| crystal | symmetry | system | theory | remark | result | experimental value |
|---|---|---|---|---|---|---|
| TaMg2N3 | Cmc21 | - | r²SCAN | - | cell volume per atom 13 A^3/atom | - |
| (001) Ca2B6O11 surface | P21/c | - | r²SCAN | - | surface energy γ 0.9 J m-2 | - |
| MgCdO2 | R-3m | - | strained cells' stresses (r2SCAN) | - | longitudinal modulus used as AMSET input 257 GPa | - |
| Zn2SiTe4 | I-42m | - | r²SCAN | - | κL along c at 300 K (r2SCAN-BTE) 6.92 W/(m K) | - |
| As2TeSe2 | C2/m | - | r2SCAN+rVV10 | - | cell volume per atom 26 A^3/atom | - |
| V2NbC | P63/mmc | - | r²SCAN | - | heat of formation -0.3 eV atom⁻¹ | - |
| (110) GaMg2AsN4 surface | Pmn21 | - | r²SCAN | - | surface energy γ 1.5 J m-2 | - |
| NiMnAs | Pnma | - | r2SCAN, from the optical spectrum | - | ωp,intra 3.05 eV | - |
| ErCsS2 | R-3m | - | a model fitted to full electron-phonon transport (PBEsol, on bands fitted to HSE06's) | - | peak directionally averaged thermoelectric power factor for holes, predicted by a model fit to full matrix elements 4.1 μW/(cm K²) | - |
| Rb2S5 | P212121 | - | r²SCAN | - | r2SCAN electronic dielectric constant 3.94 | - |
| Y3LaSe6 | P21/m | - | r2SCAN+rVV10 | - | κL along the highest-κ direction at 300 K (r2SCAN, BTE) 3.50 W/(m K) | - |
| Al2SbSe4 | P4/nnc | - | derived from AMSET without the carriers' screening of phonons (r2SCAN's bands fitted to HSE06's, with spin-orbit coupling), and from the phonons' Boltzmann equation (r2SCAN+rVV10) | - | maximum n-type thermoelectric figure of merit at 900 K (κL scaled from 300 K) 0.123 | - |
| delafossite ScCuO2 | R-3m | - | HSE06 | - | calculated band-gap energy 3.6 eV | optical gap = 3.88 eV (3-layer polytype, powder, UV-vis absorption spectra) |
| BaMg3GeN4 | P-1 | - | r²SCAN | - | net magnetic moment μ 0.0 μB/atom | - |
| GeSb2Se4 | R3m | - | HSE06 | - | calculated minimum direct band gap 0.32 eV | - |
| Mg4CoNi2C5 | P-1 | - | r2SCAN+rVV10 | - | modulus of rigidity 39 GPa; Young's modulus (Y) 102 GPa | - |
| SnIn2MgAs4 | I-42m | - | strained cells' levels (r2SCAN, without spin-orbit coupling) | - | conduction-band deformation potential 5.3 eV | - |
| Ca3Re4Ge4 | I-43m | - | r²SCAN | - | density ρ 8.29 g/cm^3; signed distance to the hull of all other phases (positive above) 299 meV/atom; cohesion energy 4.85 eV atom⁻¹; N(EF) 0.42 per eV per atom | - |
| Sc2Ba3O6 | I4/mmm | temperature: 300 | self-consistent phonons (a learned potential corrected by r2SCAN, on DFT's structure as the potential relaxed it when warm) | - | lowest static mode wavenumber in the superlattice at 300 K from SCPH using an r2SCAN-corrected machine-learned force field 39 cm^-1; static frequency of the softest cell-doubling mode at 300 K (SCPH, r2SCAN-corrected potential) 39 cm^-1; static frequency of the lowest Γ-point optical phonon at 300 K from SCPH with an r2SCAN-corrected potential 67 cm^-1; anharmonicity measure σ at 300 K from SCPH with an r2SCAN-corrected potential 0.207; V(300 K) from SCPH with an ML potential corrected to r²SCAN 16.97 A^3/atom; F_vib(300 K, SCPH, r2SCAN-corrected MLIP) 11.0 meV/atom | - |
| (101) MgHo4S7 surface | Cm | - | r2SCAN+rVV10 | - | surface energy γ 0.8 J m-2 | - |
| Ba3Si6O9N4 | P3 | - | r2SCAN with the gap of HSE06, with independent particles | - | Im(ñ) of the film at 365 nm 0.00; 365 nm refractive index (RI) of the film 1.80 | - |
| (102) GaSc3S surface | Pnma | - | r²SCAN | - | vacuum work function 3.7 eV | - |
| YZrSn | I4/mmm | - | r²SCAN | - | net magnetic moment μ 0.5 μB/atom | - |
| Nb2FeMg2O8 | C2/c | - | r2SCAN+U | the magnetic order is undecided | net magnetic moment μ 0.3 μB/atom | - |
| Nb2Ta2Ti | C2/m | - | PBEsol | - | net magnetic moment μ 0.0 μB/atom | - |
| Nb3LaSr3O12 | R3 | gap: HSE06, wavelength: 365, pitch: 164, height: 268 | Meep, on r2SCAN with the gap of HSE06 | - | efficiency of one zone of a flat lens at a wavelength of 365 nm 69.2 % | - |
| Sc3PtCu2 | P-3m1 | (11-20) surface | r²SCAN | - | vacuum work function 3.6 eV | - |
| brownmillerite Al2Ca2O5 | - | - | BSE on r2SCAN | - | X-ray linear dichroism (XLD) at the oxygen K edge 1.28 Mb; BSE core-exciton binding energy of the first O K-edge peak -1.6 eV | - |
| (111) antifluorite Sr2Si surface | - | - | r²SCAN | - | IP 2.5 eV | - |
| IrNiP | Pnma | - | r²SCAN | - | heat of formation -0.4 eV atom⁻¹ | - |
| Bi4Hf5 | I4/m | - | r²SCAN | - | modulus of rigidity 22 GPa; Young's modulus (Y) 58 GPa | - |
| Ni12Fe3Nb | P4/mmm | - | r2SCAN+DMFT at 600 K with a fixed double counting, paramagnetic, with an assumed rate for phonons | - | DMFT-calculated specific electrical resistance at 600 K 152 μΩ cm; S(600 K) from paramagnetic DMFT 17 μV K⁻¹ | - |